formula & symmetry & system & measured & functional & remark & result \\
\hline
hexagonal Mn$_5$Ge$_3$ & - & +1.2% biaxial strain in the (0001) plane & unstrained Mn5Ge3 (hexagonal D8_8 (Mn5Si3 type), P63/mcm): a = 7.184, c = 5.053 Å (300 K, diffraction) & PBEsol & - & lattice constant a 7.107 Å; cell length c 4.865 Å; density 7.687 g/cc; mean NN distance 2.441 Å; minimum first-shell coordination distance d$_{min}$ of Mn 2.433 Å; maximum first-shell bond length around manganese 3.022 Å \\
Ca$_2$Pt$_6$Si & C2/m, #12 & - & - & PBEsol & - & compression modulus 165 GPa \\
MgIn$_2$AlSn$_2$ & Ibam, #72 & - & - & PBEsol & - & formation energy per atom -0.01 eV atom⁻¹ \\
Fe5Ni4Si3 & Imm2 & Imm2 order with 83% unlike pairs & - & r²SCAN & doubtful: it includes the strain energy of another functional's geometry & formation energy per atom -0.15 eV atom⁻¹ \\
BiHBrI & P3m1, #156 & - & - & rev-vdW-DF2 & - & formation energy per atom -0.40 eV atom⁻¹ \\
LuSeCl & Pmmn, #59 & - & - & rev-vdW-DF2 & - & average volume per atom 27.1 Å3/atom \\
MgCdSeTe & R3m & +2% biaxial strain in the (10-10) plane, other dimensions held & - & HLE17 & - & calculated direct gap E$_g$,dir 1.657 eV \\
Sc$_4$ZrFe$_5$ & P4/mmm, #123 & - & - & LDA & - & net spin moment 0.20 μB/atom \\